Computed values

| Formula | Space group | experimental value | Theory | Bulk modulus K [GPa] |
|---|---|---|---|---|
| AlYO3 perovskite | - | bulk modulus 204 GPa (room-temperature measured value quoted from Poirier) | BEEF-vdW | 188 |
| PbBrF | P4/nmm | - | vdW-DF3-opt2 | 47 |
| BaSO4 | #62 | bulk modulus 53 GPa (barite, isotropic polycrystal average) | r2SCANh | 59 |
| Ni2LuB2C | #139 | - | BLYP | 171 |
| MnKCs2F6 | #225 | - | r2SCAN0 | 40 |
| KCN | #59 | KCN (NaCl type, Fm-3m): bulk modulus 14.3 GPa | LDA, Reuss's bound, as under hydrostatic pressure | 21 |
| Ca4GdO10B3 | #8 | - | vdW-DF2 | 97 |
| KAl3(SO4)2(OH)6 | R-3m | - | PBE | 50 |
| argutite (GeO2) | - | bulk modulus 258 GPa (argutite, isothermal) | revTPSS | 235 |
| Eu | Im-3m | Eu (bcc, Im-3m): bulk modulus 8.3 GPa (300 K) | PBE+D3 | 16 |
| hcp Er | - | bulk modulus 44 GPa (293 K, adiabatic) | r2SCANh | 45 |
| rock-salt EuSe | Fm-3m | bulk modulus 52 GPa (cubic) | revPBE | 39 |
| pyrite FeS2 | - | bulk modulus 147.9 GPa (pyrite, from single-crystal elastic constants) | MS2 | 141 |
| V6O13 | #12 | - | PBEsol | 183 |
| FeGeO6H6 | #1 | FeGeO6H6 (tetragonal stottite, P42/n): bulk modulus 78.4 GPa (single crystal, 300 K, high-pressure single-crystal X-ray diffraction) | LDA | 113 |
| Pb5Ge3O11 | #143 | bulk modulus 39.44 GPa (trigonal, single crystal, 298 K, Hill average of single-crystal constants, adiabatic, resonance) | revTPSS | 34 |